compound & space group & system & experiment & theory & remark & result \\
\hline
johannsenite (CaMnSi$_2$O$_6$) & - & vanadium substitutional on silicon, substituted fraction x = 1/8 & - & r²SCAN & not the ground state & cell parameter a 9.981 Å; unit cell dimension b 9.066 Å; length of lattice vector c 5.330 Å; average distance from the dopant site to its 4 nearest neighbors 1.817 Å; volume change per atom 0.748 % \\
W$_2$Al$_5$ & P4/mbm & - & - & r²SCAN & - & cell parameter a 9.133 Å; length of lattice vector c 2.722 Å; volumetric mass density 7.352 g/cc; nearest-neighbor distance averaged over all atoms 2.692 Å; separation of the closest pair of atoms 2.687 Å \\
Fe2CoAl4 & I4/mmm & Sn substituting for Al, 1 in 16 & - & r²SCAN & - & cell parameter a 5.659 Å; length of lattice vector c 5.703 Å; average distance from the dopant site to its 6 nearest neighbors 2.497 Å; volume change per atom 1.824 % \\
V$_2$WFe & Fm-3m & titanium substitutional on vanadium, substituted fraction x = 1/16 & - & r²SCAN & - & cell parameter a 5.936 Å; average distance from the dopant site to its 8 nearest neighbors 2.598 Å; volume change per atom 0.587 % \\
FeV2O4 & Fd-3m & Ti substituting for V, 1 in 8 & - & GGA-PBEsol & - & cell parameter a 8.303 Å; average distance from the dopant site to its 6 nearest neighbors 2.011 Å; volume change per atom 0.470 % \\
Ba$_2$AlSbO$_6$ & Fm-3m & cadmium substitutional on aluminum, substituted fraction x = 1/4 & - & r²SCAN & - & cell parameter a 8.097 Å; average distance from the dopant site to its 6 nearest neighbors 2.159 Å; volume change per atom 4.972 % \\
ordered Cd$_{0.5}$Zn$_{0.5}$Se$_{0.5}$Te$_{0.5}$ & Pmm2 & - & - & r²SCAN & - & cell parameter a 4.287 Å; unit cell dimension b 4.344 Å; length of lattice vector c 6.153 Å \\
Ca2In3 & Fdd2 & - & - & r²SCAN & - & cell parameter a 11.01 Å; unit cell dimension b 16.02 Å; length of lattice vector c 6.418 Å; volumetric mass density 4.981 g/cc; nearest-neighbor distance averaged over all atoms 3.076 Å; separation of the closest pair of atoms 2.961 Å \\
Ti$_8$C$_2$N$_3$ & C2/m & - & - & r²SCAN & - & cell parameter a 10.48 Å; unit cell dimension b 6.044 Å; length of lattice vector c 5.174 Å \\
Hf$_2$SnS$_5$Se & - & atomically thin sheet & - & HSE & - & cell parameter a 3.671 Å; unit cell dimension b 19.16 Å; thickness t measured between outermost atomic centres 3.208 Å \\
Ca4SeTe3 & Cmmm & As substituting for Se, 1 in 4 & - & r²SCAN & - & cell parameter a 8.823 Å; unit cell dimension b 12.56 Å; length of lattice vector c 4.458 Å; average distance from the dopant site to its 6 nearest neighbors 3.047 Å; volume change per atom 0.057 % \\
TaOI$_2$ & C2/m & - & a = 15.305, b = 3.863, c = 7.467 Å (single crystal, single-crystal X-ray diffraction, on the paper's own axes) & HSE06+D3 & - & cell parameter a 15.86 Å; unit cell dimension b 3.863 Å; length of lattice vector c 7.441 Å; volumetric mass density 6.810 g/cc; nearest-neighbor distance averaged over all atoms 2.375 Å; ∠(a, c) of the conventional cell 105.3 deg \\
indium vanadate-V & - & bismuth substitutional on indium, substituted fraction x = 1/4 & - & HSE & - & cell parameter a 4.796 Å; unit cell dimension b 5.658 Å; length of lattice vector c 4.992 Å; average distance from the dopant site to its 6 nearest neighbors 2.363 Å; volume change per atom 3.364 % \\
magnesium tetraboride & Pnma & bromine substitutional on boron (5-fold site), substituted fraction x = 1/32 & - & GGA-PBEsol & - & cell parameter a 5.650 Å; unit cell dimension b 4.407 Å; length of lattice vector c 7.534 Å; volume change per atom 6.101 % \\
TiMoCoAl & F-43m & niobium substitutional on titanium, with 25% niobium & - & GGA-PBEsol & - & cell parameter a 6.084 Å; average distance from the dopant site to its 8 nearest neighbors 2.654 Å; volume change per atom 0.745 % \\
Rh$_8$Pd & I4/mmm & - & - & r²SCAN & - & cell parameter a 8.091 Å; length of lattice vector c 3.808 Å; volumetric mass density 12.39 g/cc; nearest-neighbor distance averaged over all atoms 2.659 Å; separation of the closest pair of atoms 2.647 Å \\
delafossite silver gallium oxide & R-3m & bismuth substitutional on silver, substituted fraction x = 1/13 & - & HSE & - & cell parameter a 3.000 Å; length of lattice vector c 18.76 Å; average distance from the dopant site to its 2 nearest neighbors 2.271 Å; volume change per atom 1.235 % \\
Zr$_3$PtCu$_2$Al$_3$ & P31m & - & - & r²SCAN & - & cell parameter a 6.594 Å; length of lattice vector c 4.048 Å \\
Sn$_3$Br$_2$I$_4$ & P-3m1 & - & - & rVV10 & - & cell parameter a 4.485 Å; length of lattice vector c 20.23 Å \\
ZrNb2CN2 & P-3m1 & - & - & r²SCAN & - & cell parameter a 3.177 Å; length of lattice vector c 7.793 Å \\
TaW & P4/nmm & - & - & r²SCAN & - & cell parameter a 3.212 Å; length of lattice vector c 6.552 Å; volumetric mass density 17.93 g/cc; nearest-neighbor distance averaged over all atoms 2.774 Å; average distance d$_{avg}$ from Ta to the 14 nearest atoms 3.001 Å \\
SnSb$_2$Te$_4$ & R-3m & hafnium substitutional on tin, substituted fraction x = 1/4 & - & r2SCAN+rVV10 & - & cell parameter a 4.386 Å; length of lattice vector c 41.13 Å; average distance from the dopant site to its 6 nearest neighbors 2.918 Å; volume change per atom 0.128 % \\
BaZn$_2$Si$_2$O$_7$ & Cmcm & - & - & HSE & - & cell parameter a 12.96 Å; unit cell dimension b 7.911 Å; length of lattice vector c 6.620 Å \\
pyrochlore lanthanum stannate & - & rhenium substitutional on tin, substituted fraction x = 1/8 & - & HSE & - & cell parameter a 10.68 Å; average distance from the dopant site to its 6 nearest neighbors 2.045 Å; volume change per atom -0.472 % \\
Sc$_6$ZnBi$_2$ & P-62m & - & - & r²SCAN & - & cell parameter a 7.831 Å; length of lattice vector c 3.975 Å; volumetric mass density 5.924 g/cc; nearest-neighbor distance averaged over all atoms 2.913 Å; separation of the closest pair of atoms 2.776 Å \\
CdIn$_2$GeAs$_4$ & I-42m & - & - & r²SCAN & - & cell parameter a 6.049 Å; length of lattice vector c 11.76 Å; volumetric mass density 5.515 g/cc; nearest-neighbor distance averaged over all atoms 2.523 Å; separation of the closest pair of atoms 2.447 Å \\
Gd$_3$InO$_6$ & R-3 & - & - & GGA-PBEsol & - & cell parameter a 9.613 Å; length of lattice vector c 11.11 Å \\
Ti$_2$GaN MAX phase & - & niobium substitutional on gallium, substituted fraction x = 1/8 & - & r²SCAN & - & cell parameter a 2.989 Å; length of lattice vector c 13.45 Å; average distance from the dopant site to its 12 nearest neighbors 2.907 Å; volume change per atom 0.526 % \\
Zr$_4$AuC$_2$As & P-6m2 & molybdenum substitutional on zirconium (site 2 of 2), substituted fraction x = 1/16 & - & r²SCAN & - & cell parameter a 3.405 Å; length of lattice vector c 13.18 Å; average distance from the dopant site to its 3 nearest neighbors 2.155 Å; volume change per atom -1.260 % \\
ordered ZrSe$_{0.5}$Te$_{1.5}$ & - & antimony substitutional on zirconium (next to 6 Te) in a sheet, substituted fraction x = 1/12 & - & r²SCAN & - & cell parameter a 7.964 Å; thickness t measured between outermost atomic centres 3.611 Å; average distance from the dopant site to its 6 nearest neighbors 3.006 Å; relative change in area per atom 1.091 % \\
CaYZn$_4$ & Immm & - & - & r²SCAN & - & cell parameter a 4.426 Å; unit cell dimension b 7.276 Å; length of lattice vector c 7.659 Å \\
In$_2$S$_2$Se & C2/c & mercury substitutional on indium, substituted fraction x = 1/12 & - & r²SCAN & - & cell parameter a 11.65 Å; unit cell dimension b 6.743 Å; length of lattice vector c 7.224 Å; volume change per atom 0.509 % \\